DFT results

At the rev-vdW-DF2 level, cubic indium phosphide (space group F-43m, #216) shows a volume of 26 A^3/atom. Experiment gives it a volume of 25.41 Å³/atom (diffraction).
According to DFT-PBE, rock salt barium sulfide (+1.5% biaxial strain in the (111) plane) has a volume of 35 A^3/atom. Experiment gives unstrained BaS (Fm-3m) a volume of 32.58 Å³/atom (diffraction).
According to PET-OMAD-S (machine-learned potential), phi-In2Ag (space group I4/mcm, #140) (at 2 GPa) has a volume of 21 A^3/atom. When In2Ag (I4/mcm) at ambient pressure is measured, the volume is 22.17 Å³/atom (diffraction).
According to DFT (LDA), InPtLi2 (space group F-43m, #216) has a volume of 15 A^3/atom.
According to PET-MAD-S 1.6 (machine-learned potential), Mo2TiTa (space group Fm-3m, #225) has a volume of 16 A^3/atom.
At the PBE+D3(BJ) level, rock salt silver chloride shows a volume of 21 A^3/atom. Experimentally, it has a volume of 21.33 Å³/atom (diffraction).
At the rev-vdW-DF2 level, B2 ScAg (space group Pm-3m) shows a volume of 20 A^3/atom. Experiment gives ScAg (Pm-3m) a volume of 19.86 Å³/atom (diffraction).
At the DFT-PBEsol level, NiSi2 (space group Fm-3m) (at 20 GPa) shows a volume of 12 A^3/atom. In experiments on NiSi2 (Fm-3m) at ambient pressure, the volume is 13.17 Å³/atom (diffraction).
At the DFT-PBE level, Zn4Se3O (space group P-43m, #215) shows a volume of 20 A^3/atom.
According to DFT-PBEsol, Ga2NAs (space group P-4m2, #115) has a volume of 16 A^3/atom.
At the RPBE level, LiHf2 (space group I4/mmm, #139) shows a volume of 22 A^3/atom.
According to DFT-PBEsol, ZnBeSeTe (space group R3m, #160) (-2% biaxial strain in the (0001) plane) has a volume of 22 A^3/atom.
At the r2SCAN+D4 level, Sm-type lithium shows a volume of 21 A^3/atom. Measurements on Li (R-3m) find a volume of 21.06 Å³/atom (20 K, diffraction).
At the RPBE level, AlInCdO4 (space group R3m, #160) shows a volume of 13 A^3/atom.
According to DFT-r2SCAN, AlB2-type lutetium diboride has a volume of 11 A^3/atom. Measurements on it find a volume of 11.26 Å³/atom (diffraction).
According to revTPSS, BiMgK (space group P4/nmm, #129) has a volume of 34 A^3/atom.
At the GFN1-xTB (tight binding) level, B3 aluminum arsenide (-1.6% uniaxial strain along [001]) shows a volume of 22 A^3/atom. As measured, unstrained AlAs (F-43m) has a volume of 22.67 Å³/atom (diffraction).
According to DFT (LDA), alpha-alane (aluminum hydride) (+2% biaxial strain in the (10-10) plane) has a volume of 8 A^3/atom. Measurements on unstrained AlH3 (Pnnm) find a volume of 9.52 Å³/atom (293 K, diffraction).
At the DFT-PBE level, wurtzite zinc sulfide (at 7.5 GPa) shows a volume of 18 A^3/atom. As measured, ZnS (P63mc) at ambient pressure has a volume of 19.81 Å³/atom (diffraction).
At the DFT-PBEsol level, zincite (zinc oxide) shows a volume of 12 A^3/atom. Experimentally, it has a volume of 11.90 Å³/atom (293 K, diffraction).
At the RPBE level, Ti2Ni (space group P-3m1, #164) shows a volume of 15 A^3/atom. Measurements on Ti2Ni (Fd-3m) find a volume of 14.94 Å³/atom (diffraction).
At the DFT-r2SCAN level, MoNb2B6 (space group R-3m, #166) shows a volume of 9 A^3/atom.
At the DFT-PBE level, zinc blende boron phosphide (space group F-43m, #216) (at 5 GPa) shows a volume of 12 A^3/atom. In the lab, BP (F-43m) at ambient pressure shows a volume of 11.77 Å³/atom (diffraction).
At the MACE-MPA-0 (machine-learned potential) level, anti-CdI2-type tantalum hemicarbide (at 6 GPa) shows a volume of 14 A^3/atom. In experiments on Ta2C (P-3m1) at ambient pressure, the volume is 13.77 Å³/atom (293 K, diffraction).
At the DFT-r2SCAN level, TiSi3C4 (space group P-4m2) shows a volume of 11 A^3/atom.
At the PBEsol+D3(BJ) level, SnKAs (space group P63mc, #186) shows a volume of 29 A^3/atom. When it is measured, the volume is 31.13 Å³/atom (diffraction).
At the DFT-PBEsol level, MoHfC (space group R3m, #160) shows a volume of 14 A^3/atom.
According to GFN1-xTB (tight binding), beta-silver iodide has a volume of 36 A^3/atom. In the lab, it shows a volume of 34.03 Å³/atom (diffraction).
At the DFT-PBEsol level, AlInPAs (space group P3m1, #156) (-0.75% biaxial strain in the (0001) plane) shows a volume of 24 A^3/atom.
According to DFT-r2SCAN, TiTaSi (space group P3m1, #156) has a volume of 17 A^3/atom.
At the DFT-PBEsol level, fluorite-type cobalt disilicide shows a volume of 12 A^3/atom. When it is measured, the volume is 12.87 Å³/atom (diffraction).
According to PET-OMAD-S (machine-learned potential), otavite (CdCO3) (space group R-3c) has a volume of 11 A^3/atom. As measured, it has a volume of 11.39 Å³/atom (diffraction).